zinc-blende mercury selenide by HSEsol -> bulk modulus B 56 GPa; vs measured: bulk modulus 48.3 GPa
bertrandite (Be4Si2O7(OH)2) by r2SCAN -> V/N 8.9 Å^3/atom; vs measured: volume 8.94 Å³/atom (diffraction)
monoclinic zinc tungstate by r2SCAN+D3 -> shear modulus (isotropic average) 59.0 GPa, polycrystalline Young's modulus E 158 GPa, polycrystalline Poisson's ratio ν 0.342, elastic stiffness constant C11 249 GPa, elastic stiffness constant C12 118 GPa, elastic stiffness constant C13 128 GPa
Ba3Er2P4S16 (space group Pbcn) by PBE0 (remark: 4f levels left out) -> theoretical smallest direct gap 4.21 eV
B1 barium sulfide by r2SCAN-L -> V/N 32.7 Å^3/atom; vs measured: volume 32.58 Å³/atom (diffraction)
hexagonal iron germanide by PBE -> V/N 14.4 Å^3/atom; vs measured: FeGe (P213): volume 12.89 Å³/atom (diffraction)
indium(III) telluride (space group Imm2, #44), geometry optimized at the r²SCAN+rVV10 level by PBE0 -> theoretical band gap 1.54 eV; vs measured: In2Te3 (sphalerite, high-temperature, F-43m): band gap 1.0 eV (298 K, approximate)
CeVO4 (space group I41/amd) by PBE -> bulk modulus B 98 GPa; vs measured: bulk modulus 125 GPa (zircon, powder, 300 K, high-pressure synchrotron XRD)
hexagonal cadmium sulfide by HSE06 -> shear modulus (isotropic average) 18.5 GPa, polycrystalline Young's modulus E 50.2 GPa, polycrystalline Poisson's ratio ν 0.359, elastic stiffness constant C11 85.4 GPa, elastic stiffness constant C12 49.6 GPa, elastic stiffness constant C13 42.3 GPa; vs measured: shear modulus 15 GPa, Young's modulus 45 GPa, Poisson's ratio 0.38 (hexagonal, polycrystal, 293 K), C11 83.1 GPa (greenockite, single crystal, 298 K, constant electric field), C12 52.08 GPa (B4 (α-ZnS type), 300 K), C13 51 GPa
perovskite lanthanum indate by PBEsol -> theoretical smallest direct gap 2.88 eV
GdAg2 (space group I4/mmm) by optB86b-vdW -> V/N 21.6 Å^3/atom; vs measured: volume 21.84 Å³/atom (diffraction)
sodium trititanate (space group P21/m, #11) by MS2 -> a-axis length 8.540 Å, b lattice parameter 3.788 Å, unit cell dimension c 9.126 Å, interaxial angle β 101.61 deg
ZnB12O14(OH)10 (space group P21/c) by PBE+D3 -> formation energy from the elements -1.96 eV per atom
chalcopyrite cadmium tin arsenide by PBE -> a-axis length 6.215 Å, unit cell dimension c 12.184 Å; vs measured: a = 6.092 Å (chalcopyrite, X-ray diffraction)
Ta4AlC3 MAX phase by revPBE+D3 (remark: the same as without the splitting, since it is a metal in revPBE+D3) -> highest zone-center phonon frequency with LO-TO splitting 739 cm^-1
YAu3 (space group Pmmn, #59) by PBEsol -> a-axis length 4.968 Å, b lattice parameter 6.054 Å, unit cell dimension c 5.090 Å